Compound  Space group  Case  experiment  Method  Remark  ΔHf [eV atom⁻¹]
rhombohedral perovskite BiAlO3  -  P1 starting geometry  -  PBEsol  -  -2.21
trigonal In3Ga5As8  No. 156  -  -  PBE  -  -0.27
orthorhombic NiCuZn2  No. 47  -  -  PBE  -  -0.16
trigonal Pd4Au3Ag2Sn3  No. 164  -  -  PBEsol  -  -0.28
monoclinic GeSiO4  No. 5  -  -  r2SCAN  doubtful: it includes the strain energy of another functional's geometry  -2.37
cubic Ag2Y  No. 227  -  Ag2Y (I4/mmm): formation enthalpy = -0.2757 eV/atom (high-temperature direct synthesis calorimetry)  PET-OMat-S (machine-learned potential)  -  -0.19
monoclinic Sn2GeSi  No. 6  -  -  SevenNet-0 (machine-learned potential)  -  0.10
B1 InN  -  -  InN (wurtzite, P63mc): formation enthalpy = -4.6 kcal/mol (298 K)  PBE  -  0.33
tetragonal NbO2  No. 141  -  NbO2 (I41/a): formation enthalpy = -796.2 kJ/mol (298 K)  r2SCAN  doubtful: it includes the strain energy of another functional's geometry  -2.77
trigonal LaYO3  No. 156  -  -  PBEsol  doubtful: it includes the strain energy of another functional's geometry  -3.59
cubic Mg3Sn  No. 221  -  -  PET-OMAD-S (machine-learned potential)  -  -0.16
Li3VTe4  Pm-3m  -  -  LAK  doubtful: it includes the strain energy of another functional's geometry  0.03
IrPt2Ni2Si4  P3m1  -  -  MACE-MPA-0 (machine-learned potential)  -  -0.33
orthorhombic RuCuAl2  No. 65  -  -  PET-MAD-S 1.6 (machine-learned potential)  -  -0.60
NbMo5  Cmmm  -  -  PET-OMAD-S (machine-learned potential)  -  -0.05
rhombohedral Pb2CGe  No. 160  -  -  PBE+SOC  doubtful: it includes the strain energy of another functional's geometry  1.05
monoclinic PdNiAuAg  No. 8  -  -  LDA  doubtful: it includes the strain energy of another functional's geometry  0.11
hexagonal CoPt2Cu  No. 187  -  -  PBEsol  -  -0.07
rhombohedral MgCd2ZnSe4  No. 160  -  -  r2SCAN  -  -0.94
orthorhombic Sn3C  No. 31  -  -  PBEsol  -  0.58
trigonal W2Re2S3Se5  No. 156  -  -  SCAN  doubtful: it includes the strain energy of another functional's geometry  -0.37
trigonal LaBiAl2O6  No. 164  -  -  revTPSS  -  -2.51
In5PAs4  R3m  -  -  PBE  -  -0.23
orthorhombic Ti2MoCN2  No. 44  -  -  PBE  -  -1.20